Calculated properties

Formula, Space group, Case, Theory, Remark, Result, experiment
Ca2ScNbO6, No. 225, -, DFT-PBEsol, without LO-TO splitting, highest zone-center phonon frequency 892 cm⁻¹, -
Li3CoO4, No. 65, -, DFT-PBEsol, not the ground state, lowest optical phonon at the zone centre (negative if imaginary) 194.4 cm⁻¹, -
MgCdCu2O4, No. 160, -, LDA+U, -, net magnetic moment 0.21 μB per atom, -
BaGe2, No. 166, -, DFT-PBEsol, doubtful, resistivity from phonons at 300 K (in the basal plane) 62.81 μΩ cm; resistivity from phonons at 300 K (along c) 34.32 μΩ cm; electron-phonon coupling constant λ 0.119; electrons' mean free path at 300 K 14.46 nm, -
MgScAlHfN4, P2/m, -, SCAN, -, mean electron effective mass 0.34 electron masses, -
Mn3HgTe4, P1, +1.5% uniaxial strain along [010], DFT (r2SCAN), -, net magnetic moment 0.00 μB per atom, -
Ge3InGaTe6, No. 160, -, DFT (LDA), -, volume 26.7 Å³ per atom, -
TiAlO3, No. 148, -, PBEsol+SOC, -, "density of states within about 0.2 eV of the Fermi level 0.391 states/eV per atom; largest spin moment on one atom 0.830 μB; largest orbital moment on one atom, in size 0.016 μB", -
Mg3ZnSTe3, No. 25, -, DFT-PBEsol, -, mean electron effective mass 0.18 electron masses, -
1T-HfS2, P-3m1, at 1 GPa, rev-vdW-DF2, without LO-TO splitting, highest zone-center phonon frequency 334 cm⁻¹, "HfS2 (1T, P-3m1) at ambient pressure: highest zone-centre phonon = 337.4 cm⁻¹ (single crystal, 300 K, Raman scattering)"
ZrRu2Ge, No. 123, -, DFT (r2SCAN), -, shear modulus (Hill average) 91.71 GPa; Young's modulus (Hill average) 241.2 GPa; elastic constant C11 311.5 GPa; elastic constant C12 171.2 GPa; elastic constant C13 166.7 GPa; elastic constant C33 322.8 GPa, -
NiAs-type TiAs, -, [11-20]–[1-100] shear strain: +3%, DFT (r2SCAN), -, electron-phonon coupling constant λ 0.340; electrons' mean free path at 300 K 4.034 nm, -
MgY2SiN4, No. 121, -, DFT-PBEsol, -, hole mass (harmonic mean over directions) 1.495 m_e; shear modulus (Hill average) 30.99 GPa; Young's modulus (Hill average) 85.71 GPa; elastic constant C11 184.7 GPa; elastic constant C12 95.23 GPa, -
Co2Fe3, No. 12, +2.4% (001) biaxial strain, PET-OMat-S (machine-learned potential), -, lowest optical phonon at the zone centre (negative if imaginary) 144.1 cm⁻¹, -
Pt2CuIn, No. 225, -, PET-MAD-S 1.6 (machine-learned potential), -, formation energy -0.38 eV per atom, -
Fe2As2O7, No. 12, -, DFT (r2SCAN), doubtful: it relaxed to a cell whose proportions differ from the given one's by over 8%, net magnetic moment 0.73 μB per atom, -